First-principles data

At the PBE level, BC8 Ge shows a density of states within about 0.2 eV of the Fermi level of 0.181 states/eV per atom. According to LDA, MnMoO4 (#13) (remark: not the ground state; doubtful: the moment doesn't fit the electron count, so bands are partly filled on this k-mesh) has a largest spin moment on one atom of 2.081 μB. According to PBEsol, KB3H3 (Fm-3m) has a computed band gap of 4.88 eV. According to LDA, Hf3ZrN4(010) surface (#12) (6.4 Å film) has a work function of 3.13 eV. At the PBEsol level, Co2PtAl (#139) shows a density of states within about 0.2 eV of the Fermi level of 1.087 states/eV per atom, a mean Fermi velocity of 2.466 10⁵ m/s, a spin polarisation near the Fermi level of -58.01 % and a largest spin moment on one atom of 1.293 μB. At the vdW-DF-cx level, LaYCl6 (#174) (remark: doubtful) shows a hole mass (harmonic mean over directions) of 1.957 m_e. According to PBE, Ga2Al3P3As2 (#44) (remark: doubtful) has an electron effective mass of 0.38 electron masses. According to PBEsol, a Sb dopant on a Si site in FeB-type TiSi (12.5% Sb) has a lattice constant a of 6.521 Å, a lattice constant b of 3.698 Å, a lattice constant c of 5.018 Å, a mean distance from the doped site to its 9 nearest neighbours of 2.699 Å and a change in volume per atom of 4.355 %. According to HSE06, ZrTiO4(001) surface (#13) (10.2 Å film) has a computed band gap of 3.88 eV. In experiments on bulk ZrTiO4 (alloy, Pbcn), the band gap is 3.65 eV (diffuse reflectance at room temperature). At the rSCAN level, a Si dopant on a P site in GaP (#156) (1 in 18) (remark: doubtful) shows a net spin moment of the cell of 0.000 μB and a largest spin moment on one atom of 0.000 μB. According to LDA, the (100) surface of CoNiGeSi (P21) (9.2 Å film) has a density of states within about 0.2 eV of the Fermi level of 0.629 states/eV per atom. At the r²SCAN+rVV10 level, a neutral F vacancy in Ta2F (Fmmm) (36-atom cell) shows a density of states within about 0.4 eV of the Fermi level of 0.657 states/eV per atom. At the revPBE level, BaSrHfZrO6 (#47) shows a computed band gap of 3.30 eV. According to PBE+D3(BJ), a Sb dopant on a Se site (site 3 of 3) in Pt2SSe3 (#156) (16.7% Sb) has a density of states within about 0.4 eV of the Fermi level of 0.277 states/eV per atom. According to r2SCAN, antifluorite Li2Se(111) surface (13.7 Å film) has an ionization energy of 4.78 eV. At the LDA level, H2FeSO5 (C2/c) shows a lattice constant a of 6.662 Å, a lattice constant b of 7.755 Å and a lattice constant c of 7.332 Å. Experiment gives it a = 7.086, b = 7.55 Å (295 K, synchrotron powder X-ray diffraction, on the paper's own axes).